Simulation summary

At the MACE-MPA-0 (machine-learned potential) level, Ni-site Co (Co_Ni) in RuPt2NiAl4 (I4/mmm, no. 139) (1 in 4) shows a substitution energy of 0.17 eV.
At the r²SCAN level, Cd5B3O9Cl (Cm, no. 8) shows a calculated widest gap near the Fermi level of 2.435 eV and a calculated gap between filled and empty levels of 2.435 eV.
At the HSE06 level, the (0001) Mn surface (P6_3/mmc, no. 194) (9.9 Å film) (remark: doubtful: it includes the strain energy of another functional's geometry) shows a surface energy of 3.02 J/m².
At the r²SCAN level, S-site Se (Se_S) (next to 2 Nb and 1 W) in a sheet of NbWS2Te2 (1 in 12) (remark: doubtful: the cells may differ in a second way, such as a distortion that only some of them made, so their differences needn't come from the stated change) shows a substitution energy of 0.51 eV.
At the r²SCAN level, CaMoO4 (P4/nbm, no. 125) shows an electron effective mass of 1.63 electron masses.
According to r²SCAN, La4GeBiTe2 (P2/m, no. 10) has a density of states within about 0.4 eV of the Fermi level of 0.337 states/eV per atom.
At the r²SCAN+SOC level, a neutral Pt vacancy (site 3 of 3) in La2Pt4AlGe3 (P-4m2) (30-atom cell, from the pure elements) (remark: doubtful: it includes the strain energy of another functional's geometry) shows a formation energy of 2.90 eV.
At the MS0 level, the (100) CaMgGa2Al surface (I-4m2, no. 119) (8.5 Å film) shows a calculated band gap of 0.00 eV.
At the HSE06 level, IrSn (P-3m1) shows a density of states within about 0.4 eV of the Fermi level of 0.292 states/eV per atom.
At the r²SCAN level, Ga-site Pb (Pb_Ga) (site 2 of 2) in GaAlB2N4 (P3m1, no. 156) (12.5% Pb) shows a net spin moment of the cell of 1 μB and a largest spin moment on one atom of 0.304 μB.
At the r²SCAN level, the (001) surface of Ti2NiP (P21/m) (12.9 Å film) shows a density of states within about 0.2 eV of the Fermi level of 0.979 states/eV per atom.
According to LDA, a neutral vacant Al site (Va_Al) (site 1 of 6) in GaAl6P2As5 (Imm2, no. 44) (28-atom cell, from the pure elements) (remark: doubtful: it includes the strain energy of another functional's geometry) has a formation energy of 3.71 eV.
According to HSE06, the (110) TaNb3Ru4 surface (P4/mmm, no. 123) (4.3 Å film) has a work function of 4.43 eV.
According to GW (G0W0 from r²SCAN), cubic BaZrO3 (Pm-3m) has a calculated widest gap near the Fermi level of 4.829 eV and a calculated gap between filled and empty levels of 4.829 eV. In experiments on it, the band gap is 5.1 eV (powder, UV-vis diffuse reflectance).
At the HISS level, Ta2O5 (Pmmn, no. 59) shows a calculated widest gap near the Fermi level of 4.546 eV and a calculated gap between filled and empty levels of 4.546 eV. As measured, Ta2O5 (Amm2) has a band gap of 4.0 eV (powder, diffuse reflectance).
At the HSE06 level, KCrTe2 (R-3m) shows a calculated band gap of 0.67 eV.
At the PET-MAD-S 1.6+D3(BJ) (machine-learned potential) level, P-site Si (Si_P) in In4PAs3 (Pm, no. 6) (1 in 4) shows a substitution energy of 1.56 eV.
At the r²SCAN+D3(BJ)-ATM level, CsK2Li3Se3O12 (Imm2, no. 44) (remark: doubtful: the cell and its end members may not have kept one structure) shows an energy of mixing from CsLiSeO4 and KLiSeO4 in the F-43m structure of -3.771 meV/atom.
At the PET-MAD-S 1.6 (machine-learned potential) level, HfNbCN (P3m1, no. 156) shows a volume of 11.5 Å³ per atom.
According to PBEsol, the (0001) Cu2Sn3 surface (P6_3/mmc, no. 194) (12.6 Å film) has a surface energy of 0.75 J/m².
According to r²SCAN, the (110) TiCo2Al3 surface (P4/mmm, no. 123) (4.0 Å film) has a surface energy of 2.01 J/m².
At the r²SCAN level, the (110) surface of ScAg4 (I4/m) (9.2 Å film) shows a mean distance to the nearest neighbour of 2.878 Å, a distance between the film's outermost nuclei of 8.303 Å and a shortest distance between two atoms of 2.861 Å.
According to r²SCAN+D3(BJ)-ATM, La2ScTiO6 (P21/c) has a largest spin moment on one atom of 0.667 μB.
At the r²SCAN level, Ti8Ta6Al (R-3, no. 148) shows a volume of 17.5 Å³ per atom.
At the PBEsol level, a neutral vacant Ru site (Va_Ru) in RuIr6Ga (P4/mmm, no. 123) (32-atom cell, from the pure elements) shows a formation energy of 2.88 eV.
According to PBEsol, Hf2NbGe (P4/mmm, no. 123) has an elastic constant C13 of 95.09 GPa, an elastic constant C33 of 227.3 GPa, an elastic constant C44 of 74.08 GPa, a Poisson's ratio (Hill average) of 0.328, a longitudinal speed of sound in a polycrystal of 4.269 km/s and a transverse speed of sound in a polycrystal of 2.158 km/s.
At the HISS level, PdNi (P3m1, no. 156) (remark: doubtful: the run may have ended in a false, metastable or unconverged electronic or spin state) shows a magnetic moment of 0.63 μB per atom.
At the HSE06 level, Mg2ZnHg7S6Se4 (C2, no. 5) shows a volume of 26.0 Å³ per atom.
At the r²SCAN level, Sn-site Cu (Cu_Sn) in Cu3Au-type Pt3Sn (1 in 8) shows a lattice constant a of 4.005 Å, a mean distance from the doped site to its 12 nearest neighbours of 2.789 Å and a change in volume per atom of -1.484 %.
According to HSE06, the (010) Ti6CoCu5 surface (Cmm2, no. 35) (6.5 Å film) has a density of states within about 0.2 eV of the Fermi level of 0.525 states/eV per atom.
At the r²SCAN+rVV10 level, Ni2AuSn4 (R-3m, no. 166) shows a density of states within about 0.2 eV of the Fermi level of 0.341 states/eV per atom.
At the r²SCAN level, a neutral vacant Si site (Va_Si) in Mg2RhSi (P6_3/mmc, no. 194) (32-atom cell) shows a mean outward shift of the defect site's first shell of neighbours of 0.132 Å and a largest shift of a host atom of 0.178 Å.